Computed values

rhombohedral cadmium metasilicate in R-3, No. 148, under 2 GPa by MACE-MPA-0 (machine-learned potential) => volume 10.6 Å³/atom [expt.: CdSiO3 (P21/c) at ambient pressure: volume 12.62 Å³/atom (293 K, diffraction)]